DFT results

BeSc₂P₂S (space group P-6m2), at 6 GPa by r2SCAN -> effective mass of electrons 0.55 mₑ
LaY₃O₆ (space group Cm), +1.6% uniaxial strain along [001] by PBEsol (remark: doubtful) -> hole eff. mass (directional harmonic avg.) 1.070 mₑ
WMo2 (space group P-3m1) by PBE -> softest optical mode frequency at q = 0 (negative if unstable) 173.0 cm⁻¹
α-MoO3 (space group Pnma) by rVV10 -> calculated energy band gap 1.8 eV [lab value: band gap 2.9 eV]
Sn₃PbO₄, two-dimensional structure, -0.8% uniaxial strain in its plane, at right angles to a shortest lattice vector by PBEsol -> average distance from each atom to its closest neighbor 2.217 Å, geometric thickness (center to center of the outermost atoms) 2.453 Å, minimum first-shell distance around Pb 2.324 Å, longest Pb–X distance (X = first-shell neighbor) 2.324 Å, in-plane transverse strain 0.003 %
CsBe₂BO₃F₂ (space group R32) by PBEsol -> mass per unit volume 3.374 g/cc, average distance from each atom to its closest neighbor 1.625 Å, unit-cell parameter a 4.466 Å, lattice parameter c 21.18 Å, ⟨dNN⟩ (Cs site, 6-fold coordination) 2.950 Å [lab value: a = 4.457, c = 21.31 Å (293 K, diffraction)]
MgRu2 (space group Fd-3m) by PBEsol -> calculated energy band gap 0.0 eV
HfTa2Nb2C5 (space group Cm), +0.8% biaxial strain in the (001) plane by PBEsol -> electronic density of states near the Fermi level (within about 0.2 eV) 0.317 states/eV per atom, E_strain 3.190 meV atom⁻¹, average in-plane normal stress (+ tensile, − compressive) 5.477 GPa
MnRh (space group Pm-3m) by MS2 -> electronic density of states near the Fermi level (within about 0.2 eV) 0.692 states/eV per atom, Fermi velocity averaged over the Fermi surface 4.439 10⁵ m/s, spin polarization near the Fermi level 77.77 %, largest single-site spin moment (m_max) 3.521 μB [lab value: MnRh (tetragonal CuAu (L1_0) type, P4/mmm): ordered moment 2.3 μB (for Mn, 77 K, neutron diffraction)]
GeSb₂SeTe₃, two-dimensional structure, +1% biaxial strain in its plane by HSE06@PBE -> calculated minimum vertical band gap 1.072 eV
TiWGe (space group P-62m), +0.5% biaxial strain in the (11-20) plane by r2SCAN -> lattice strain Δd/d0 of the (11-20) planes -0.576 %
SnBiInSe4, sheet by LDA (remark: doubtful) -> ionization potential 5.8 eV